DFT results

According to MACE-MPA-0 (machine-learned potential), PdNi7 [P2/m, #10] (biaxial ε∥ = -1.5%, (001) plane) has an atomic volume of 11.3 A^3/atom.

According to GFN1-xTB (tight binding), WZ InAs has an atomic volume of 28.1 A^3/atom. In the lab, InAs (F-43m) shows a volume of 27.79 Å³/atom (diffraction).

According to PET-MAD-S 1.6 (machine-learned potential), anti-CdCl2-type Cs2O (biaxial ε∥ = -2.25%, (0001) plane) (remark: doubtful: it relaxed to a cell whose proportions differ from the given one's by over 8%) has an atomic volume of 32.5 A^3/atom. In the lab, unstrained Cs2O (R-3m) shows a volume of 33.10 Å³/atom (diffraction).

According to PET-OMat-S (machine-learned potential), CdMgHg2STe3 [Pmm2] has an atomic volume of 33.0 A^3/atom.

At the EAM (force field) level, TaWMo2 [P2/m] (+1% biaxial strain in the (001) plane) shows an atomic volume of 16.4 A^3/atom.

According to rVV10, Re2SSe2Te [P3m1] has an atomic volume of 21.5 A^3/atom.

At the DFT-PBEsol level, CdAgPO4 [Cmcm, #63] shows an atomic volume of 12.4 A^3/atom.

According to SevenNet-0 (machine-learned potential), CoIr2NiSi4 [Pm] has an atomic volume of 13.1 A^3/atom.